crystal; symmetry; system; method; remark; result; expt.
monoclinic Sr5Si4; C2/m; -; GGA-PBEsol; -; "DOS near EF (about ±0.2 eV) 0.408 states/eV per atom; modulus of rigidity (Hill average) 26.45 GPa; Young's modulus E in the Hill approximation 64.49 GPa; VRH Poisson's ratio 0.219; isotropic aggregate VP 4.535 km/s; isotropic aggregate VS 2.720 km/s"; -
WRu2Zn; Fm-3m; (110) surface, 8.6 Å film; r²SCAN; -; DOS near EF (about ±0.2 eV) 0.579 states/eV per atom; -
Nb4VC5; -; (110)-oriented slab, about 9 Å thick ({321} on the underlying cubic axes), with Cr for the outermost Nb; TM; -; "DOS near EF (about ±0.2 eV) 0.465 states/eV per atom; spin polarisation of the electronic states near the Fermi level 0.20 %; largest on-site spin moment 1.146 Bohr magnetons"; -
(010) orthorhombic Mn2Co3Al surface; Cmmm; 11.9 Å film; HISS; -; "DOS near EF (about ±0.2 eV) 0.450 states/eV per atom; spin polarisation of the electronic states near the Fermi level -45.72 %; largest on-site spin moment 3.989 Bohr magnetons"; -
cubic MnRhSb; F-43m; -; r²SCAN; -; "DOS near EF (about ±0.2 eV) 0.585 states/eV per atom; ⟨vF⟩ 5.755 10⁵ m/s; spin polarisation of the electronic states near the Fermi level 3.83 %; largest on-site spin moment 4.031 Bohr magnetons"; -
(100) tetragonal Co2Zn2Ga surface; P4/mbm; 5.9 Å film; r²SCAN; doubtful: this method may have relaxed the cell to another structure than the given one; "DOS near EF (about ±0.2 eV) 0.544 states/eV per atom; spin polarisation of the electronic states near the Fermi level -21.49 %; largest on-site spin moment 1.864 Bohr magnetons"; -
(100) orthorhombic Sc3NiC4 surface; Immm; 8.5 Å film; HSE06; -; DOS near EF (about ±0.2 eV) 0.207 states/eV per atom; -
(10-10) rhombohedral CaAg2Ga surface; R-3m; 3.9 Å film; HSE06; -; DOS near EF (about ±0.2 eV) 0.369 states/eV per atom; -
Pd5Se; C2/m; (010) surface, 10.8 Å film; vdW-DF2; -; DOS near EF (about ±0.2 eV) 0.891 states/eV per atom; -
(100) orthorhombic MoP2 surface; Cmc21; 6.2 Å film; LDA; -; DOS near EF (about ±0.2 eV) 0.814 states/eV per atom; -
(001) tetragonal SnTe3 surface; P4/nmm; 12.9 Å film; HSE06; doubtful; DOS near EF (about ±0.2 eV) 0.432 states/eV per atom; -
(0001) hexagonal La3Co3Bi surface; P63/m; 6.3 Å film; r²SCAN; -; "DOS near EF (about ±0.2 eV) 0.553 states/eV per atom; spin polarisation of the electronic states near the Fermi level -9.91 %; largest on-site spin moment 0.520 Bohr magnetons"; -
(10-10) rhombohedral Ba2Pt2Al surface; R-3m; 5.0 Å film; GGA-PBEsol; doubtful: the cells may differ in a second way, such as a distortion that only some of them made, so their differences needn't come from the stated change; DOS near EF (about ±0.2 eV) 0.595 states/eV per atom; -
RhPdGa; I4mm; -; MVS; -; "DOS near EF (about ±0.2 eV) 0.493 states/eV per atom; ⟨vF⟩ 5.964 10⁵ m/s"; -
tetragonal La3Ag2Zn; P4/mmm; -; HSE06; -; DOS near EF (about ±0.2 eV) 0.604 states/eV per atom; -
MgZr3Co2; P4/mmm; -; LDA; -; "DOS near EF (about ±0.2 eV) 1.162 states/eV per atom; largest on-site spin moment 0.000 Bohr magnetons"; -
(10-10) hexagonal Ti3Cu4Ge2 surface; P-62m; 5.3 Å film; HSE06; -; DOS near EF (about ±0.2 eV) 0.593 states/eV per atom; -
(11-20) trigonal BaLaNi2As2 surface; P-3m1; 6.2 Å film; GGA-PBEsol; -; DOS near EF (about ±0.2 eV) 1.152 states/eV per atom; -
(100) tetragonal IrAl3 surface; P42/mnm; 6.5 Å film; v2-sregTM; -; DOS near EF (about ±0.2 eV) 0.427 states/eV per atom; -
tetragonal La2Ir2Pt2P3; I-4m2; -; HSE06; -; DOS near EF (about ±0.2 eV) 0.253 states/eV per atom; -
(110) monoclinic CoCr2Se4 surface; C2/m; 10.2 Å film; HSE06; -; "DOS near EF (about ±0.2 eV) 0.153 states/eV per atom; spin polarisation of the electronic states near the Fermi level 99.39 %; largest on-site spin moment 3.231 Bohr magnetons"; -
(001) orthorhombic TiTa6W5 surface; Immm; 20.5 Å film; HISS; -; DOS near EF (about ±0.2 eV) 0.657 states/eV per atom; -
RuNi2Cu2Al5; -; (110)-oriented slab, about 8 Å thick (on the ordered crystal's own axes); optB88-vdW; -; DOS near EF (about ±0.2 eV) 0.412 states/eV per atom; -
CoPt2Ni3; P3m1; (11-20) surface, 3.9 Å film; HSE06; -; "DOS near EF (about ±0.2 eV) 0.256 states/eV per atom; spin polarisation of the electronic states near the Fermi level 16.15 %; largest on-site spin moment 2.272 Bohr magnetons"; -
La2InGa; P4/mmm; -; r²SCAN; -; "DOS near EF (about ±0.2 eV) 0.509 states/eV per atom; ⟨vF⟩ 3.982 10⁵ m/s"; -
CaLaCo4P4; P4/mmm; (101) surface, 7.1 Å film; vdW-DF-C09; -; "DOS near EF (about ±0.2 eV) 0.499 states/eV per atom; largest on-site spin moment 0.001 Bohr magnetons"; -
(10-10) trigonal Rh2Ga2Ge surface; P-3m1; 3.6 Å film; N12; -; DOS near EF (about ±0.2 eV) 0.672 states/eV per atom; -
(110) cubic TiTaWAl surface; F-43m; 6.7 Å film; r2SCAN+SOC; -; DOS near EF (about ±0.2 eV) 0.613 states/eV per atom; -
(110) tetragonal CoPd3 surface; P4/mmm; 7.6 Å film; PBEsol+SOC; -; "DOS near EF (about ±0.2 eV) 1.291 states/eV per atom; largest on-site spin moment 2.136 Bohr magnetons; maximum absolute site-resolved orbital moment m_orb 0.143 Bohr magnetons"; -
hexagonal UIrAl; P-62m; -; GGA-PBEsol; -; "DOS near EF (about ±0.2 eV) 1.645 states/eV per atom; spin polarisation of the electronic states near the Fermi level 51.47 %; largest on-site spin moment 1.444 Bohr magnetons"; ordered moment = 0.93 μB (for U, neutron diffraction)
cubic CaAlF6; Fm-3m; -; r2SCAN+D4; -; DOS near EF (about ±0.2 eV) 1.411 states/eV per atom; -
Ti3W2Zn; -; (110)-oriented slab, about 9 Å thick, with Zr for the outermost Ti; HSE06; -; DOS near EF (about ±0.2 eV) 0.737 states/eV per atom; -